DFT results

DFT (PBEsol) run on WInO4 in Cmmm finished: atomic volume = 12.0 Å^3/atom
DFT-LDA run on As₂Te₂Se in P2₁/m finished: atomic volume = 26.5 Å^3/atom
DFT (PBEsol) run on Ga₅N₂P₂Sb in R3m finished: atomic volume = 17.9 Å^3/atom
DFT (PBEsol) run on Cu2In in C2/c, +1.2% biaxial strain in the (010) plane finished: atomic volume = 14.7 Å^3/atom
PET-OMat-S (machine-learned potential) run on K₃HCl₂ in P3̄m1, -0.75% uniaxial strain along [11-20] finished: atomic volume = 29.6 Å^3/atom
PET-MAD-S 1.6 (machine-learned potential) run on NaKCs₂OAt₂ in Immm finished: atomic volume = 41.0 Å^3/atom
DFT-LDA run on moncheite (PtTe₂), +0.5% uniaxial strain along [11-20] finished: atomic volume = 24.1 Å^3/atom [experiment: unstrained PtTe2 (P-3m1): volume = 24.43 Å³/atom (diffraction)]
rev-vdW-DF2 run on AuKTe in P6₃/mmc finished: atomic volume = 31.5 Å^3/atom [experiment: volume = 30.36 Å³/atom (diffraction)]
DFT (PBEsol) run on Fe₂TbB₂ in I4/mmm finished: atomic volume = 11.6 Å^3/atom
r2SCAN+rVV10 run on Cu2AlSi2 in P-3m1 finished: atomic volume = 14.4 Å^3/atom
DFT (PBEsol) run on BiCaAsO₆ in P312, +0.5% biaxial strain in the (11-20) plane finished: atomic volume = 13.2 Å^3/atom
PBE0+SOC run on Ga₂Cu₂Se₂TeS in C2 finished: atomic volume = 22.5 Å^3/atom
r2SCAN0+SOC run on KRb3Zn2Se4 in Cm finished: atomic volume = 31.5 Å^3/atom
r2SCAN+SOC run on Au₂Y₃ in Cmmm finished: atomic volume = 26.6 Å^3/atom [experiment: Au2Y3 (P4/mbm): volume = 25.38 Å³/atom (293 K, diffraction)]
vdW-DF3-opt2 run on AgAlS2 in P3m1 finished: atomic volume = 18.3 Å^3/atom [experiment: volume = 18.14 Å³/atom (diffraction)]
DFT (r2SCAN) run on MgBaTeSe in Pm finished: atomic volume = 31.4 Å^3/atom